Computed values

Gd1 Na1 S1 Se1 in R3m, -1.5% equibiaxial strain in (0001); PBEsol; magnetic moment 1.75 μB/atom
Ge5 Sn7 in Pmm2; PET-OMAD-S (machine-learned potential); Hill-averaged shear modulus GH 22.06 GPa; Young's modulus (Voigt–Reuss–Hill average) 57.20 GPa
Hf1 Se8 Sn2 Zr1 in C2, -1% equibiaxial strain in (010); HSE06@PBE (remark: doubtful: the step to a band edge, which was taken from another method's bands, may not hold here); computed bandgap energy 1.68 eV
MgCdS2 in P3m1, at 2 GPa; LDA (remark: without LO-TO splitting); highest phonon wavenumber at q = 0 (without LO–TO splitting) 358 cm^-1
mercuric sulfide (HgS) in P6_3/mmc; HSEsol; computed bandgap energy 0.00 eV; vs expt.: HgS (phase not stated): band gap = 2.0 eV (pigment vermilion)
Ge3 Si1 in P3m1, -1.2% strain applied along the [1-100] axis; GFN1-xTB (tight binding); cell volume per atom 23.6 Å^3/atom
Ag1 Hg1 O1 in P4/mmm; r2SCAN; cell volume per atom 18.1 Å^3/atom
4H-SiC in P63mc, started as P63mc (form 2); r2SCAN; formation energy per atom -0.36 eV atom⁻¹; vs expt.: formation enthalpy = -66.6 kJ/mol (4H)
niobium diselenide (NbSe2), freestanding sheet; LDA; D(E) averaged from about 0.2 eV below to about 0.2 eV above EF 0.869 states/eV per atom
Ti in Im-3m; PBEsol; D(E) averaged from about 0.2 eV below to about 0.2 eV above EF 2.305 states/eV per atom; average band velocity magnitude at EF 2.993 10⁵ m/s
bismuth disulfide (BiS2) in C2/m, -2% equibiaxial strain in (001); PBE+D3(BJ); computed bandgap energy 0.91 eV; vs expt.: BiS2 (monoclinic high-pressure phase, C2/m): band gap = 1.1 eV (powder, UV-Vis-NIR spectroscopy)
C15 TaV2 in Fd-3m, +2% uniaxial strain along [001], other dimensions held; r2SCAN; ⟨dNN⟩ 2.657 angstrom; minimum first-shell distance around Ta 2.949 angstrom; distance from Ta to its farthest first-shell neighbor 3.095 angstrom
Ag2SiTe3 in Cc; MACE-MPA-0 (machine-learned potential); Hill-averaged shear modulus GH 10.94 GPa; Young's modulus (Voigt–Reuss–Hill average) 29.71 GPa; Poisson's ratio (Hill) 0.357; longitudinal wave velocity of the polycrystalline aggregate 2.987 km s⁻¹; S-wave velocity of the polycrystalline material 1.408 km s⁻¹; Debye temperature (elastic) 149.5 K
Al8 Co3 Ni4 Rh1 in P4/mmm, -1.2% strain applied along the [001] axis; PET-OMAD-S (machine-learned potential); E_strain 0.257 meV atom⁻¹; uniaxial normal stress (compression negative) -0.547 GPa
Ag7 As4 Mn1 in P-42m, under an applied pressure of 1 GPa; PBE; unit-cell parameter a 6.337 angstrom; c-axis length 6.196 angstrom; density 7.406 g/cm3; ⟨dNN⟩ 2.561 angstrom; avg. 1NN shell distance (Ag site) 2.938 angstrom
Zr4WC5 in R-3m, -1.2% uniaxial strain along [0001]; PBEsol; average transverse strain 0.310 %
Hf1 Nb3 O8 in Pmmm, biaxially strained by +1.6% in the (001) plane, cell otherwise fixed; MACE-MPA-0 (machine-learned potential); E_strain 9.685 meV atom⁻¹; mean in-plane normal stress in the tension-positive convention 7.478 GPa
Ge3 Si5 in P-43m, under an applied pressure of 0.5 GPa; PBEsol; cell volume per atom 20.8 Å^3/atom
Ge3SiO8 in Cmmm, +1% biaxial strain in the (100) plane; rigid-ion Morse (force field); cell volume per atom 9.3 Å^3/atom
hexagonal GST-225; rVV10; cell volume per atom 31.6 Å^3/atom
Co6 Nb1 W1 in P4/mmm, +1.2% equibiaxial strain in (001); LDA; computed bandgap energy 0.00 eV
C1 N4 Ti4 V1 in R3m; LAK; computed bandgap energy 0.00 eV
Nb1 W1 in P2_1/m; PBE; smallest separation between any tungsten atom and another atom 2.776 angstrom
B1 aluminum nitride; PET-OMat-S (machine-learned potential); formation energy per atom -1.29 eV atom⁻¹; vs expt.: AlN (P63mc): formation enthalpy = -318 kJ/mol (298 K, Kubaschewski thermochemical tables)